DFT results

r²SCAN run on TaTcFeRu [No. 216] finished: magnetic moment = 1.03 μB/atom
anisotropic Eliashberg theory in PBEsol run on BiPtBr [P4/nmm] finished: superconducting temperature by anisotropic Eliashberg theory = 1.6 K
PBEsol, harmonic run on GeO2 [No. 162] finished: lowest optical phonon at Γ (negative if imaginary) by PBEsol = 146 cm⁻¹, highest phonon at Γ without the LO shift by PBEsol = 723 cm⁻¹, lowest phonon among the waves that double the cell (negative if imaginary) by PBEsol = 128 cm⁻¹, most imaginary phonon (negative, or 0 if there is none) by PBEsol = 0 cm⁻¹, top of the phonon spectrum by PBEsol = 764 cm⁻¹, mean phonon frequency by PBEsol = 428 cm⁻¹ [observed: GeO2 (rutile, P42/mnm): highest zone-centre phonon = 870 cm⁻¹ (single crystal, nonpolarized backscattering Raman)]
a learned potential, at 300 K with vibrations, on a structure that the potential relaxed and DFT didn't run on DyRhBi [P-62m] finished: volume at 300 K with vibrations by a learned potential = 21.96 Å³ per atom
r2SCAN+rVV10 run on KAuPo [No. 109] finished: formation energy = -0.54 eV/atom
r²SCAN run on BaSiB2O6 [P1] finished: magnetic moment = 0.00 μB/atom
r2SCAN+rVV10 run on NaCdAs [No. 62] finished: density = 5.23 g/cm³, energy above competing phases = -111 meV/atom, cohesive energy = 2.34 eV/atom
r²SCAN run on alpha-MoO3 [Pnma] finished: electronic permittivity = 5.06 [observed: electronic permittivity = 5.31]